Calculated properties

## BeCu2GeTe4 (I-42m), in the unit cell of BeCu2SiTe4
HSE06 results
remark: doubtful
computed bandgap energy: 0.35 eV

## Mg2ZnSn3O6 (Fmm2)
HSE06 results
computed bandgap energy: 2.71 eV

## Sn2PtSeS5 (Cm)
HSE06 results
computed bandgap energy: 2.18 eV

## Mg5O6Zn (P-3m1), pressure: 10 GPa
DSH results
computed bandgap energy: 7.55 eV

## Rb2S (P42/mnm)
PBEsol results
computed bandgap energy: 1.25 eV

## BaNb2O6Sr (Fm-3m)
HSE06 results
computed bandgap energy: 0.00 eV

## Cu2S4SnZn (I-4), -1.5% axial strain in the [001] direction
PBEsol+D3(BJ) results
computed bandgap energy: 0.19 eV

## Nb3Mo (Immm)
LDA results
computed bandgap energy: 0.00 eV

## Ag2F6RbRh (R-3), under biaxial strain of -0.8% in the (11-20) plane
r2SCANh results
computed bandgap energy: 3.23 eV

## AlLa2Te (Cmcm)
HSE06 results
computed bandgap energy: 0.00 eV

## C2HfN2Ti3 (Cmmm)
HISS results
computed bandgap energy: 0.00 eV

## Ni3Rh2 (Immm), under biaxial strain of -1% in the (100) plane
r2SCAN results
computed bandgap energy: 0.00 eV

## Al2Mg2NiPd3 (I4mm)
HSE06 results
computed bandgap energy: 0.00 eV

## Ru2Si2SrY (P4mm)
HSE06 results
computed bandgap energy: 0.00 eV

## Kr (Pm-3n), pressure: 1.5 GPa
r2SCAN+D3(BJ) results
computed bandgap energy: 7.77 eV
observed: Kr (Fm-3m) at ambient pressure: band gap 11.59 eV

## SeZn (R3m)
HISS+SOC results
computed bandgap energy: 2.75 eV
observed: SeZn (F-43m): band gap 2.58 eV (298 K, direct)